According to rev-vdW-DF2, PtTe (P42/mmc, no. 131) has a volume of 27.5 Å³/atom. In experiments on PtTe (P63/mmc), the volume is 19.93 Å³/atom (diffraction). According to HSE06 hybrid DFT, SnZr3O8 (Cm, no. 8) has a volume of 14.5 Å³/atom. According to revTPSS, MnHf3O (Pm-3m, no. 221) has a volume of 16.4 Å³/atom. At the DFT (PBEsol) level, TaCo2B4 (Immm) shows a volume of 8.3 Å³/atom. At the BEEF-vdW level, TaW2Ru2 (I4/mmm) shows a volume of 16.0 Å³/atom. According to rVV10, Pt2ZrS2Se4 (P3m1, no. 156) has a volume of 22.3 Å³/atom. At the r2SCAN meta-GGA level, Li2Ag2TiS4 (C222) shows a volume of 24.5 Å³/atom. At the vdW-DF2 level, LiRbBr2 (Immm, no. 71) shows a volume of 32.9 Å³/atom. Experimentally, LiRbBr2 (Cmcm) has a volume of 31.56 Å³/atom (diffraction). According to DFT (PBEsol), RhMnTiHf (P4mm, no. 99) has a volume of 14.7 Å³/atom. According to DFT (PBEsol), Mg4Si3GeN8 (P1) (+1.2% uniaxial strain along [010]) has a volume of 11.0 Å³/atom. According to vdW-DF2, CuTaHf (P4/nmm, no. 129) has a volume of 18.7 Å³/atom. According to WC, Al2Ga3InN6 (P-4m2, no. 115) has a volume of 11.9 Å³/atom. At the SCAN+rVV10 level, Zn2PdRu (Fm-3m, no. 225) shows a volume of 13.4 Å³/atom. According to MACE-MPA-0 (machine-learned potential), Bi3Nb2Ta (I41md, no. 109) has a volume of 22.9 Å³/atom. According to GFN1-xTB (tight binding), InAl3P3As (Pmm2, no. 25) has a volume of 22.6 Å³/atom. According to r2SCAN+D4+SOC, MgHgZnCdTe4 (Cm) (-2% biaxial strain in the (010) plane) has a volume of 32.1 Å³/atom. At the r2SCAN meta-GGA level, InNb2 (I4/mmm, no. 139) shows a volume of 19.4 Å³/atom. According to PBEsol+U, AuMg2Sr (Cmcm, no. 63) has a volume of 25.4 Å³/atom. According to DFT (PBEsol), ZnCuPdSr (R3m, no. 160) has a volume of 20.8 Å³/atom. At the DFT-LDA level, Y2TeSe3 (P-4m2) shows a volume of 23.2 Å³/atom. According to PET-MAD-S 1.6 (machine-learned potential), wurtzite zinc oxide (P63mc, no. 186) has a volume of 11.8 Å³/atom. As measured, it has a volume of 11.90 Å³/atom (298 K, diffraction). At the WC level, ZnBeSe2 (P3m1, no. 156) shows a volume of 19.6 Å³/atom. At the MACE-MPA-0 (machine-learned potential) level, Pd2Co3La (Cmmm, no. 65) (-1% [010] uniaxial strain) shows a volume of 16.6 Å³/atom. According to r2SCAN+D3(BJ), Mo2Ti2S5Te3 (P3m1, no. 156) (+2.25% [1-100] uniaxial strain) has a volume of 21.4 Å³/atom.